According to r2SCAN+rVV10, rhombohedral MoNS (space group R-3m) (temperature: 300) has a Tr(κ_L)/3 of the isotopically pure material at 300 K (BTE, r2SCAN functional) of 83.87 W/m·K, a 4ph scattering rate Γ_4ph normalised by the total rate for heat-carrying modes at 300 K (BTE with r2SCAN force constants) of 1.1 % and a phonon MFP at 50% of cumulative κ_L at 300 K from the Boltzmann transport equation with r2SCAN of 164.2 nm. According to r2SCAN, kamiokite (Fe2Mo3O8) has a V/N of 11 Å^3/atom. In experiments on it, the volume is 11.16 Å³/atom (diffraction). At the Boltzmann equation in PET-MAD, on a structure that the potential relaxed and DFT didn't level, orthorhombic RbAgZnTe2 (space group Pnma) (temperature: 300) shows an average lattice thermal conductivity at 300 K from the Boltzmann transport equation with a machine-learned potential of 0.48 W/m·K, a maximum directional lattice thermal conductivity κ_lat at T = 300 K (BTE with MLIP force constants) of 0.60 W/m·K, a κ_L along the lowest-κ direction at 300 K (MLIP, BTE) of 0.39 W/m·K, a κ_ph anisotropy ratio (max/min, 300 K, MLFF + BTE) of 1.51, a directionally averaged lattice thermal conductivity κ_L of the isotopically pure crystal at 300 K from the phonon BTE with an ML potential of 0.48 W/m·K and a phonon ⟨Γ/ω⟩ at 300 K (MLIP, BTE) of 6.59 %. At the rev-vdW-DF2 level, orthorhombic AuGe2 (space group Pbca) shows a V/N of 20 Å^3/atom. According to r2SCAN, trigonal Mg6NiPd5 (space group P-3m1) has a crystallographic density D_x of 6.62 g cm⁻³, a formation energy ΔE_cp relative to the most competing phases of 20 meV atom⁻¹, a cohesive energy per atom of 3.56 eV/atom and a total DOS at the Fermi energy of 0.43 per eV per atom. According to PBEsol, with HSE06's band energies, BN (space group P63/mmc) (carriers: holes) has a mobility of holes along the most favourable axis, computed using full matrix elements of 150 cm² V⁻¹ s⁻¹, a μ_h ⊥ c (tetragonal, trigonal or hexagonal) of 150 cm² V⁻¹ s⁻¹, a μ_h along c (tetragonal, trigonal or hexagonal) of 17 cm² V⁻¹ s⁻¹, a μ(m*_DOS/m_0)^(3/2) for holes of 2100 cm² V⁻¹ s⁻¹, a hole transport lifetime τ_tr of 99 fs and a p-type Seebeck coefficient magnitude predicted by that model for 10¹⁸ carriers/cm³ of 700 μV/K. At the r2SCAN level, monoclinic Cu2B2SeS3 (space group C2) shows a computed bandgap of 1.8 eV. At the r2SCAN level, tetragonal TcAlGe (space group P4/nmm) shows a total magnetic moment per atom of 0.0 μB/atom. At the r2SCAN+rVV10 level, tetragonal GaSn2Bi (space group I-42d) shows a crystallographic density D_x of 6.44 g cm⁻³, a formation energy ΔE_cp relative to the most competing phases of 52 meV atom⁻¹, a cohesive energy per atom of 3.08 eV/atom and a total DOS at the Fermi energy of 0.09 per eV per atom. According to G₀W₀@r2SCAN, with spin-orbit coupling where it matters, at 300 K, Sc2S3 (space group Fddd) has a G0W0 hole density-of-states effective mass of 1.23 m_0. At the r2SCAN+rVV10 level, orthorhombic CsYZnSe3 (space group Cmcm) shows a heat of formation of -1.7 eV/atom. According to r2SCAN, rhombohedral ScTi3B6C (space group R3m) has a V/N of 9 Å^3/atom. According to HSE06, orthorhombic Mg2HgAs2 (space group Ibca) has a computed bandgap of 0.7 eV. At the r2SCAN level, cubic Ir3Sn3Ge4 (space group Im-3m) shows a bulk modulus B_0 of 144 GPa. At the anisotropic Eliashberg theory in r2SCAN level, orthorhombic TiV3Ge2Si6 (space group C222) (spin-orbit: if heavy) shows a superconducting transition temperature from anisotropic Eliashberg theory in r2SCAN, including any correction for spin-orbit coupling of 0.0 K. According to r2SCAN, harmonic, cubic Ti3GaC (space group Pm-3m) has a lowest Γ-point optical phonon frequency (r2SCAN, negative if imaginary) of 164 cm⁻¹, an ω_max(Γ) (r2SCAN, no LO-TO splitting) of 703 cm⁻¹, a lowest cell-doubling phonon frequency (r2SCAN, negative if imaginary) of -77 cm⁻¹, a softest unstable phonon frequency calculated with the r2SCAN functional (negative, or 0 if there is none) of -77 cm⁻¹ and a maximum phonon wavenumber at the r2SCAN level of 703 cm⁻¹. At the r2SCAN level, triclinic SrCa3Sb4S8F4 (space group P1) shows a high-frequency dielectric constant ε_∞ (r2SCAN) of 7.17. At the r2SCAN level, the (100) surface of tetragonal Be3SiAs2Se2 (space group P-4m2) (remark: may be polar) shows a surface energy σ of 0.9 J m-2. At the HSE06 level, orthorhombic PbLa2Ti4O12 (space group Amm2) shows a heat of formation of -3.1 eV/atom. At the r2SCANh level, trigonal Zn4Ta2O9 (space group P-3c1) shows a computed bandgap of 4.5 eV. According to r2SCAN+rVV10, cubic CsCuSeS3 (space group P2_13) has a V/N of 29 Å^3/atom. According to r2SCAN, hexagonal SrIn2As2 (space group P6_3/mmc) has a crystallographic density D_x of 5.44 g cm⁻³, a formation energy ΔE_cp relative to the most competing phases of -62 meV atom⁻¹, a cohesive energy per atom of 3.27 eV/atom and a total DOS at the Fermi energy of 0.00 per eV per atom. According to r2SCAN, hexagonal ordered PdTe0.5Se0.5 (space group P-6m2) has a shear modulus G of 10 GPa and an elastic modulus (E) of 31 GPa. According to r2SCAN, tetragonal LiTiO2 (space group P-4m2) has a crystallographic density D_x of 4.01 g cm⁻³, a formation energy ΔE_cp relative to the most competing phases of 29 meV atom⁻¹, a cohesive energy per atom of 5.83 eV/atom and a total DOS at the Fermi energy of 0.17 per eV per atom. In experiments on LiTiO2 (Fm-3m), the density is 3.8 g/cm³ (powder, cubic, disordered Li and Ti).